Ca4AsP11 (P1), -1% biaxial strain in the (100) plane; r²SCAN; volume: 22 Å³ per atom
tetragonal BaPt2Al2 (I4/mmm); HSE; calculated band gap: 0.0 eV
chalcopyrite magnesium silicon arsenide, (001) in-plane biaxial strain of +3%, no out-of-plane cell relaxation; SevenNet-l3i5+D3(BJ) (machine-learned potential); lowest optical phonon at the zone centre (negative if imaginary): 78.69 cm⁻¹
tetragonal Ag4TiTe4 (I-42m); r²SCAN; calculated smallest direct gap: 1.319 eV
orthorhombic ordered Zr0.5Ti0.5C (Pmmn); r²SCAN; formation energy: -1.0 eV per atom
monoclinic Sr2H4SeS3 (Cm), uniaxial [001] strain of -1%; r2SCAN+D3(BJ) (remark: without LO-TO splitting); highest zone-center phonon frequency: 2684 cm⁻¹
tetragonal silver aluminium sulfide (P-4m2), under 1 GPa; HSE; calculated smallest direct gap: 2.741 eV [lab value: AgAlS2 (chalcopyrite, I-42d) at ambient pressure: band gap 3.13 eV]
rhombohedral ZIS (R3m), (0001) in-plane biaxial strain of +1.5%, no out-of-plane cell relaxation; rVV10 (remark: doubtful: the gap is so narrow that the bands may be crossed or inverted); calculated band gap: 0.0 eV [lab value: unstrained ZnIn2S4 (R3m): band gap 2.99 eV (single crystal, 91 K, optical absorption)]
CdZn4S5 (R3m); LDA; formation energy: -0.9 eV per atom
Ca4ZnO5 (I4); HISS; calculated band gap: 5.9 eV
tetragonal ordered W0.5Mo1.5Nb (P4/mmm); GGA-PBEsol; bulk modulus: 253 GPa
MgCd3SeTe3 (P3m1); rMS-RPBEl; volume: 34 Å³ per atom
KAuSe2O8 (P-1), on the lattice of RbAuSe2O8; HSE; calculated band gap: 3.6 eV
Pd3GeSi2 (P4/mmm); r²SCAN; density: 8.362 g/cm³; mean distance to the nearest neighbour: 2.601 Å; lattice constant a: 2.970 Å; lattice constant c: 10.09 Å; mean distance from the Pd site to its first shell of neighbours: 2.856 Å
tetragonal ScTiNi4Al2 (P4/mmm), at the lattice parameters of ScTiCu4Al2; r²SCAN; resistivity from phonons at 300 K (in the basal plane): 37.33 μΩ cm; resistivity from phonons at 300 K (along c): 34.03 μΩ cm; electron-phonon coupling constant λ: 0.571; electrons' mean free path at 300 K: 3.571 nm
monoclinic La4S2TeSeH4 (C2/m); DD-r2SCANH; calculated smallest direct gap: 3.228 eV